Computed values

When the (010) surface of CuGa2AsSe2 (space group Cmc21) (10.3 Å film) is calculated with HSE06, the computed energy band gap is 1.64 eV.
When Zn2Mg2SiGeO8 (space group Cm, monoclinic) is calculated with LDA, the computed energy band gap is 2.09 eV.
When NiCo3S8 (space group C2/m, monoclinic) is calculated with HSE06, the computed energy band gap is 0.00 eV.
When In5ZnRh2 (space group P42/m, tetragonal) is calculated with HSE06, the computed energy band gap is 0.00 eV.
When an ultrathin sheet of CuTlSe (space group P4/nmm, tetragonal) (1 ML) is calculated with MS0, the computed energy band gap is 0.80 eV. When CuTlSe (P4/nmm) is measured, the band gap is 0.56 eV (polycrystal, doped, Arrhenius fit of Hall carrier density).
We ran HSE06 on a (110)-oriented AgNiPt4 surface (space group P4/mmm, tetragonal) (slab thickness = 7.8 Å) and found that its computed energy band gap is 0.00 eV.
We ran PBEsol on a (100)-oriented AlPd2Ba surface (space group Pmmn, orthorhombic) (slab thickness = 4.3 Å) and found that its computed energy band gap is 0.00 eV.
We ran HSE12s on a (100)-oriented HfYSb surface (space group P4/nmm, tetragonal) (slab thickness = 8.5 Å) and found that its computed energy band gap is 0.00 eV.